First-principles data

[r²SCAN] Cs2WO4 (I-42d): volume = 22.7 Å^3/atom
[r²SCAN] CuSiAsS (Pca21): volume = 19.0 Å^3/atom
[r2SCAN+rVV10] PtO (P42/mmc): volume = 12.7 Å^3/atom [measured: volume 12.34 Å³/atom (diffraction)]
[PBEsol] CaP5 (P21/m): volume = 19.2 Å^3/atom